First-principles data

Within LDA, TiNbVW (F-43m) is found to have a volume of 15.1 Å³ per atom.
Within HISS, La<sub>2</sub>PdPtIn<sub>2</sub>Ga<sub>4</sub> (C222) is found to have a near-Fermi-level density of states (DOS, window half-width ≈ 0.4 eV) of 0.357 states/eV per atom and a mixing energy relative to LaPdInGa<sub>2</sub> and LaPtInGa<sub>2</sub> in the I-4m2 structure of -1.268 meV per atom.
Within vdW-DF3-opt1, Zr<sub>2</sub>ZnC (R-3m) is found to have a calculated band-gap energy of 0.00 eV.
Within CHGNet 0.3.0 (machine-learned potential), Ga<sub>4</sub>BAs<sub>5</sub> (I-4m2) (uniaxial [100] strain of -1%) is found to have a volume of 21.2 Å³ per atom.
Within r2SCAN+SOC, Cs<sub>4</sub>TlCl<sub>5</sub> (I4) is found to have a calculated band-gap energy of 4.27 eV.
Within PET-OMat-S (machine-learned potential), AlN (Fm-3m) (-3.6% biaxial strain in the (001) plane) is found to have a volume of 8.1 Å³ per atom. Measurements on unstrained AlN (P63mc) find a volume of 10.43 Å³/atom (diffraction).
Within PBEsol, Y2ZrO5 (Cmcm) is found to have a lowest zone-center optical phonon frequency (negative if imaginary) of -104.6 cm-1, a direction-averaged optical dielectric constant of 4.528 and a n<sub>avg</sub> (long-wavelength limit, mean over directions) of 2.128.
D022 NbNi<sub>3</sub> was studied in LDA, where its near-Fermi-level density of states (DOS, window half-width ≈ 0.2 eV) equals 0.407 states/eV per atom and its mean carrier speed at the Fermi energy equals 4.140 10⁵ m/s.